Calculated properties

1. Y4AsSbBi2 (P2/m): LDA mean atomic volume 27.3 Å^3/atom
2. Ca2 Mg2 S1 Se3 (Amm2): GGA-PBEsol (remark: doubtful: the cell and its end members may not have kept one structure) ΔE_mix vs. Cmcm CaMgS₂ and Cmcm CaMgSe₂ 6.762 meV atom⁻¹
3. Si1 Ti5 (R32): rMS-RPBEl DOS near E_F (about ±0.2 eV) 0.867 states/eV per atom
4. Al3 Ga1 N4 (R3̄m): r²SCAN lowest optical phonon frequency at Γ (imaginary shown as negative) 159.8 1/cm, isotropic average of the lattice thermal conductivity tensor at room temperature 21.10 W m-1 K-1, lattice thermal conductivity perpendicular to the c axis at room temperature 25.07 W m-1 K-1, phonon thermal conductivity along the c-axis at room temperature 13.16 W m-1 K-1, lattice thermal conductivity (κ_xx + κ_yy + κ_zz)/3 at room temperature with one isotope per element 21.24 W m-1 K-1
5. Ag2 Al2 La1 (I4/mmm), (110) plane strained biaxially by +0.75%: PET-MAD-S 1.6 (machine-learned potential) (remark: doubtful: it relaxed to a cell whose proportions differ from the given one's by over 8%) mean atomic volume 21.3 Å^3/atom
6. Cu1 Pt1 Sr1 (P6̄m2): vdW-DF-C09 DOS near E_F (about ±0.2 eV) 0.358 states/eV per atom, ⟨v_F⟩ 7.056 10⁵ m/s
7. Ge1 Si4 Sn3 (Cmm2): r²SCAN mean atomic volume 25.5 Å^3/atom
8. Br4 K2 Na1 Rb1 (P2/m), +3% (001) biaxial strain, out-of-plane dimension fixed: optPBE-vdW energy difference ΔE with respect to the unstrained lattice 5.924 meV atom⁻¹, average in-plane stress (tensile positive) 0.930 GPa
9. B2 RhGa (Pm3̄m): HSE mean atomic volume 13.5 Å^3/atom; vs experimental value: volume = 13.55 Å³/atom (diffraction)
10. Ge2 Hg1 Ni1 Y1 (I4̄m2), (001) plane strained biaxially by +1.5%: HSE computed band gap 0.00 eV
11. F3 Na3 O3 W1 (R3): HSE mean atomic volume 13.5 Å^3/atom
12. NbTa2W3 (P4/mmm): HSE (remark: doubtful: it includes the strain energy of another functional's geometry) formation enthalpy -0.07 eV per atom
13. Ge1 Pd1 Zr1 (F4̄3m), constrained to the TiPdGe lattice: PBE0 computed direct gap E_g,dir 2.410 eV
14. Al4 Ir1 Rh3 (P4/mmm): MACE-MPA-0 (machine-learned potential) C44 121.3 GPa, polycrystalline Poisson's ratio ν (Hill average) 0.290, speed of sound (longitudinal, polycrystalline) 6.189 km s⁻¹, v_t (polycrystal) 3.368 km s⁻¹, Debye temperature derived from elastic moduli 469.3 K
15. RhGe2 (I4/mcm): optB88-vdW mean atomic volume 16.7 Å^3/atom
16. Ba3 Hf1 O9 Sn2 (P3̄m1): HISS+SOC computed band gap 5.38 eV